r²SCAN gives EuAu<sub>2</sub>Si<sub>2</sub> (I4/mmm) a maximum local magnetic moment of 6.76 μB, a J<sub>s</sub> of 0.00 T, an unsigned degree of spin polarisation at E<sub>F</sub> of 0.0 % and a lowest energy among non-FM spin configurations, referenced to FM of -8 meV per magnetic atom.
r2SCAN+U predicts that Li2FeSiO4 (Pnma) has a maximum local magnetic moment of 3.33 μB, a J<sub>s</sub> of 0.00 T and a lowest energy among non-FM spin configurations, referenced to FM of -7 meV per magnetic atom.
r²SCAN gives GdO(OH) (Pnma) a maximum local magnetic moment of 6.88 μB, a J<sub>s</sub> of 0.00 T and a lowest energy among non-FM spin configurations, referenced to FM of -1 meV per magnetic atom.
r2SCAN+rVV10 gives YFeO<sub>3</sub> (Pnma) a net magnetization of 0.0 Bohr magnetons per atom.
HSE06 predicts that NbSiBr<sub>7</sub> (P3) has a computed band gap of 1.6 eV.
PBEsol+DMFT at 600 K with a fixed double counting predicts that Mn8Ni6Si3 (Pm-3m) (double counting: fixed, kelvin: 600) has a percentage of magnetic-ion-derived states at the poorer edge of the DMFT gap E<sub>g</sub>, reported as 0 if E<sub>g</sub> is zero or set by a wide band of 0.0 %.
an optimally tuned hybrid (PBE-based, with a spin-orbit correction) gives cubic RbMgF<sub>3</sub> a computed difference between the minimum direct gap and the fundamental gap with the optimally tuned hybrid functional of 0.04 eV.
PBE gives CsCuS (Cmcm) a net magnetization of 0.0 Bohr magnetons per atom.
r2SCAN+rVV10 predicts that anti-K2NiF4-type K<sub>4</sub>OBr<sub>2</sub> has a G of 10 GPa and an E of 25 GPa.
Experimentally, Hg0.5Cd0.5O (C2/m) has a volume of 15.04 Å³/atom (diffraction). r2SCANh predicts that ordered Hg<sub>0.5</sub>Cd<sub>0.5</sub>O (C2/m) has a volume per atom of 16 Å^3/atom.
HSE06 gives GaOF (P4<sub>1</sub>2<sub>1</sub>2) a computed direct gap E<sub>g</sub>^dir of 5.07 eV.
r²SCAN predicts that NeK3Sb (Pm-3m) has a volume per atom of 34 Å^3/atom.
r²SCAN predicts that Be<sub>8</sub>BC<sub>3</sub>H (P4mm) has a net magnetization of 0.0 Bohr magnetons per atom.
PBE gives Ba3HfS5 (I4/mcm) a net magnetization of 0.0 Bohr magnetons per atom.
r2SCAN+rVV10 predicts that AlSe (R3m) has a D<sub>calc</sub> of 3.52 g/cm^3, a decomposition energy ΔE<sub>d</sub> (compound minus competing phases) of 7 meV atom⁻¹ and an atomisation energy per atom of 4.04 eV atom⁻¹.
r2SCANh predicts that K<sub>2</sub>NiP<sub>2</sub> (Cmcm) has a net magnetization of 0.0 Bohr magnetons per atom.
HSE06 gives Ba2NiUO6 (Fm-3m) a computed direct gap E<sub>g</sub>^dir of 3.36 eV and a D<sub>calc</sub> of 7.67 g/cm^3.
r2SCANh gives KNaO (Fddd) a net magnetization of 0.0 Bohr magnetons per atom.
r2SCAN+rVV10 with independent particles and HSE06's gap predicts that MgIn<sub>2</sub>Te<sub>4</sub> (I-4) (gap: HSE06, wavelength: 589, thickness: 500) has a polarization anisotropy of the absorption onset of 0.05 eV, an optical absorption coefficient α at 589 nm of 1.68 per μm, a theoretical maximum solar cell efficiency for a film 500 nm thick of 20.8 % and an independent-particle electronic dielectric constant of 7.64.
r²SCAN predicts that Ta<sub>2</sub>Ni<sub>9</sub>Zn (P4/mmm) has a volume per atom of 12 Å^3/atom.
r²SCAN predicts that Nb2CoRhB2 (Pmc21) has a volume per atom of 12 Å^3/atom.
r2SCAN+rVV10 gives NaAuTe (P6<sub>3</sub>/mmc) (NSP calculation) a D<sub>calc</sub> of 7.47 g/cm^3, an atomisation energy per atom of 3.05 eV atom⁻¹ and a DOS at the Fermi level of 0.03 per eV per atom.
In the lab, Sr2MnGe2O7 (P-421m) shows an ordered moment of 3.99 μB (for Mn, 2.5 K, neutron powder diffraction). r²SCAN predicts that Sr<sub>2</sub>MnGe<sub>2</sub>O<sub>7</sub> (P-42<sub>1</sub>m) has a maximum local magnetic moment of 3.98 μB, a J<sub>s</sub> of 0.00 T and a lowest energy among non-FM spin configurations, referenced to FM of -4 meV per magnetic atom.
PBE predicts that Cr<sub>5</sub>F<sub>14</sub> (P4/m) has a volume per atom of 15 Å^3/atom.